Ga2Al2PAs3 in Cm, +2% uniaxial strain along [100] by HSE06@PBE -> calculated band gap 1.79 eV
1T-HfS₂ by DFT (LDA) (remark: without LO-TO splitting) -> highest zone-center phonon frequency 335 cm-1; vs experiment: highest zone-centre phonon = 337.4 cm⁻¹ (1T, single crystal, 300 K, Raman scattering)
rhombohedral Zr₄TiN₅ in R3̄m, #166, -0.5% biaxial strain in the (0001) plane by RPBE -> density of states within about 0.2 eV of the Fermi level 0.343 states/eV per atom
orthorhombic HfTiB₂ in Pmc2₁, #26, -4.5% biaxial strain in the (001) plane by PET-OMat-S (machine-learned potential) -> volume 11.0 Å³/atom
rhombohedral YLu₂ScO₆ in R3, #146, +1% biaxial strain in the (11-20) plane by LAK (remark: doubtful) -> hole mass (harmonic mean over directions) 1.261 m_e
tetragonal Al₂PAs in P4̄m2, #115, on the lattice of Ga2PAs by GFN1-xTB (tight binding) (remark: without LO-TO splitting) -> highest zone-center phonon frequency 333 cm-1
rhombohedral BiMnO₃ in R3m, #160 by rev-vdW-DF2 -> largest spin moment on one atom 3.634 μB; vs experiment: BiMnO3 (monoclinic perovskite, C2): ordered moment = 3.2 μB (for Mn, 20 K, neutron powder diffraction)
rhombohedral YBiCr₂O₆ in R3, #146, +2.4% biaxial strain in the (0001) plane by BLYP -> largest spin moment on one atom 2.806 μB
hexagonal LaCl₃, -1.6% biaxial strain in the (0001) plane by DFT-PBEsol -> static dielectric constant 9.1; vs experiment: unstrained LaCl3 (hexagonal, P63/m): static permittivity = 9.56 (single crystal, along c, 82 K, IR reststrahlen reflection fit)
monoclinic Mn₂STe in Cm, #8 by DFT-r2SCAN -> largest spin moment on one atom 3.949 μB
rutile SnO₂ in P4₂/mnm, #136, +2.4% biaxial strain in the (110) plane, other dimensions held by PET-MAD-S 1.6 (machine-learned potential) (remark: without LO-TO splitting) -> highest zone-center phonon frequency 712 cm-1; vs experiment: unstrained SnO2 (P42/mnm): highest zone-centre phonon = 781 cm⁻¹ (Raman)
defect chalcopyrite MnGa₂S₄, spins alternating (110) planes by DFT-PBEsol -> largest spin moment on one atom 4.030 μB, energy relative to the ferromagnetic start -10.99 meV per Mn atom
monoclinic MgZn₃O₄ in Cc, #9, -3% biaxial strain in the (001) plane by PET-OMat-S (machine-learned potential) -> energy relative to the unstrained cell 12.31 meV/atom, mean in-plane stress, positive in tension -5.174 GPa
α-Si₃N₄, +3% biaxial strain in the (0001) plane, other dimensions held by PBE+D4 -> calculated smallest direct gap 4.120 eV; vs experiment: unstrained Si3N4 (P31c): optical gap = 5.6 eV (powder, diffuse reflectance edge)
tetragonal TaVO₄ in P4̄2₁m, #113, no spin by DFT-PBE -> calculated band gap 0.00 eV
tetragonal MnPdPt₂ in P4mm, #99 by DFT (LDA) -> density of states within about 0.2 eV of the Fermi level 1.207 states/eV per atom, spin polarisation near the Fermi level 7.34 %, largest spin moment on one atom 3.871 μB
orthorhombic InCuO in Cmme, #67, at 6 GPa by DFT-PBEsol -> lattice constant a 6.033 Å, lattice constant b 8.841 Å, lattice constant c 3.265 Å, density 7.412 g/cm³, mean distance to the nearest neighbour 1.987 Å
monoclinic Li₂CuTeS₃I in Cm, #8, -1% biaxial strain in the (010) plane by DFT-PBE (remark: doubtful) -> lattice constant c 5.743 Å, strain normal to the (010) plane 0.503 %
trigonal Ru₃Pt₂ in P3̄m1, #164 by MACE-MPA-0 (machine-learned potential) -> lowest optical phonon at the zone centre (negative if imaginary) -54.71 cm⁻¹
cubic MgZrF₆, at 10 GPa by SevenNet-0+D3(BJ) (machine-learned potential) -> volume 14.9 Å³/atom
tetragonal CeRh₂As₂ in P4/nmm, #129 by DFT-PBE -> largest spin moment on one atom 0.368 μB
hexagonal YMn₃Ta₃Ge₆ in P6mm, #183 by PET-OMat-S (machine-learned potential) (remark: without LO-TO splitting) -> highest zone-center phonon frequency 288 cm-1
Mg5S3Se2 in R3m by optB88-vdW -> mean electron effective mass 0.23 m_e
rhombohedral In₃Ga₂P₂As₃ in R3m, #160, at 3 GPa by PBE0 -> calculated band gap 1.51 eV